The (001) facet of TiPt8 (I4/mmm, no. 139) (thickness t = 5.9 Å) was studied in DFT (r2SCAN), where its work function equals 5.34 eV.

The (11-20) surface of hexagonal Ag2O (P-3m1) (7.7 Å film) was studied in DFT-LDA, where its work function equals 5.52 eV.

The (11-20) facet of Zr2CN (R-3m, no. 166) (thickness t = 4.9 Å) was studied in DFT (PBEsol), where its work function equals 3.37 eV.

Within DFT (PBEsol), a (110) thin film of NiAl (ca. 10 Å thick, outermost aluminum exchanged for tin) is found to have a work function of 4.25 eV.

The (100) facet of In6Al (C2/m, no. 12) (thickness t = 17.5 Å) was studied in PW91, where its work function equals 3.92 eV.

Within DFT-LDA, the (10-10) facet of Zr3CN2 (P-3m1, no. 164) (thickness t = 5.6 Å) is found to have a work function of 3.89 eV.

The (10-10) facet of Ni6Ge2P (P-62m, no. 189) (thickness t = 5.3 Å) was studied in DFT (PBEsol), where its work function equals 4.86 eV.

Within DFT (PBEsol), the (100) surface of NiAgCu2 (I-4m2) (5.5 Å film) is found to have a work function of 4.81 eV.

The (111) facet of AuCu3-type YSn3 (Pm-3m, no. 221) (thickness t = 10.7 Å) was studied in WC, where its work function equals 3.93 eV.

Within DFT (PBEsol), the (100) facet of Sc4InN5 (C2/m, no. 12) (thickness t = 9.2 Å) is found to have a work function of 3.52 eV.

Within WC, an ultrathin sheet of 3R-TaS2 (R3m, no. 160) (layer number N = 1) is found to have a work function of 6.00 eV. In experiments on TaS2 (P63/mmc), the work function is 5.6 eV.

An ultrathin sheet of orthorhombic As (5 layers thick) was studied in DFT-LDA, where its work function equals 4.56 eV. Measurements on As (R-3m) find a work function of 3.75 eV (photoelectric).